Computed values

Task: estimate the r²SCAN result for AcAlSiH (#156).
Answer: energy of formation -0.55 eV/atom

Q: What does HSE06 give for ordered Ga0.5Al0.5Cl3 (#149)?
A: The calculated band gap is 5.16 eV.

Task: estimate the r²SCAN result for Lu3Mg2Ge3 (#193).
Answer: largest atomic moment 0.07 μB, magnetisation 0.06 T and size of the spin polarisation at Fermi level 6 %

Q: What does r2SCAN+rVV10 give for Pd3AuTl2Se (P4/nmm)?
A: The density is 12.14 g/cm³, the energy above competing phases is 48 meV/atom, the cohesive energy is 3.78 eV/atom and the states at Fermi level is 0.44 per eV per atom.

Task: estimate the r²SCAN result for Li4MgSb2 (#156).
Answer: volume 22.2 Å³/atom

Task: estimate the r²SCAN result for Hf6CoBi2 (P-62m).
Answer: volume 21.2 Å³/atom

Task: estimate the r²SCAN result for Ag7O8 (#225).
Answer: volume 16.0 Å³/atom

Task: estimate the r²SCAN result for Li3CuS2 (#72).
Answer: mean electron mass 0.39 m_e

Task: estimate the PBEsol result for PaSb (#225).
Answer: energy of formation -0.40 eV/atom

Q: What does r2SCAN+rVV10 give for CoTe2 (R-3m)?
A: The volume is 23.0 Å³/atom.
In the lab, CoTe2 (Pnnm) shows a volume of 21.60 Å³/atom (diffraction).

Q: What does r²SCAN give for OsBe2 (#139)?
A: The density is 11.34 g/cm³, the energy above competing phases is 222 meV/atom, the cohesive energy is 5.34 eV/atom and the states at Fermi level is 0.52 per eV per atom.

Task: estimate the time-dependent LDA result for MoRe3Al2B4 (#38).
Answer: main peak of electron energy loss by TDDFT 24.9 eV